DFT results

crystal  space group  system  theory  V/N [Å³ per atom]  experiment
Mo1 Nb1 S8 W2  Pmm2, #25  biaxially strained by +2% in the (010) plane  PBE+D3(BJ)  18  -
zinc-blende aluminum monophosphide  F4̄3m, #216  under uniaxial strain of -1.5% in the [001] direction  GFN1-xTB (tight binding)  21  -
ordered In₀.₂₅Ga₀.₇₅P  R3m, #160  under uniaxial strain of -1.2% in the [11̄00] direction  DFT (LDA)  21  -
Ba2PbSn3O9  P4/mmm  -  SevenNet-0 (machine-learned potential)  14  -
KBiTi2O6  P4/mmm  -  DFT-r2SCAN  12  -
rock-salt ScP  Fm-3m  at 12 GPa  DFT-PBE  17  ScP (Fm-3m) at ambient pressure: volume = 18.74 Å³/atom (diffraction)
ordered Hf₀.₅Zr₀.₅TaTe₄  P2/m, #10  under uniaxial strain of +2.4% in the [010] direction  PBE+D3(BJ)  27  -
Au1 Sn1  P6₃/mmc, #194  -  r²SCAN+SOC  27  -
ordered Cd₀.₂Hg₀.₂Zn₀.₆Te  Cm, #8  Cm ordering, 67% unlike pairs  DFT-PBEsol  30  -
Ge1 O8 Ti2 Zr1  P2, #3  -  DFT-PBE  12  -
S1 Sb3 Se2  P3̄m1, #164  -  DFT-PBEsol  24  -
SrGa2S4  Cccm  -  PET-OMat-S (machine-learned potential)  24  -